Crystal & Symmetry & Case & Method & Remark & Result & experimental value \\
\hline
TaSn & P6$_{3}$/mmc & - & vdW-DF-cx & - & near-Fermi-level density of states (DOS, window half-width ≈ 0.2 eV) 1.120 states/eV per atom & - \\
Ta$_{2}$W$_{3}$N$_{5}$ & Amm2 & -1% (001) biaxial strain & PET-OMat-S (machine-learned potential) & - & cell volume per atom 10.5 A^3/atom & - \\
TiMnPt2 & P4/mmm & on the lattice of ZrMnPt2 & PBEsol+SOC & doubtful & near-Fermi-level density of states (DOS, window half-width ≈ 0.2 eV) 0.697 states/eV per atom; maximum spin magnetic moment on a single atom 3.211 μB; largest absolute orbital contribution to an atom's magnetic moment 0.041 μB & - \\
ordered PbS$_{0.5}$Te$_{0.5}$ & R$\bar{3}$m & R3m configuration, 50% heteroatomic pairs & PBEsol & - & energy relative to the R$\bar{3}$m ordering with 25% unlike pairs -1.200 meV/atom & - \\
Ir$_{3}$Si & Fm$\bar{3}$m & - & MACE-MPA-0 (machine-learned potential) & - & lowest zone-centre optic mode frequency (negative when imaginary) -94.14 cm^-1 & - \\
Cd$_{7}$MgS$_{6}$Se$_{2}$ & P3m1 & - & HSEsol & - & calculated bandgap energy 1.73 eV & - \\
TaRuFe$_{2}$ & P4/mmm & - & revTPSS & - & cell volume per atom 13.0 A^3/atom & - \\
La$_{3}$Ni$_{4}$Ga$_{2}$ & C2/m & -1.6% (100) biaxial strain & r²SCAN & - & cell volume per atom 19.4 A^3/atom & unstrained La3Ni4Ga2 (C2/m): volume 19.89 Å³/atom (diffraction) \\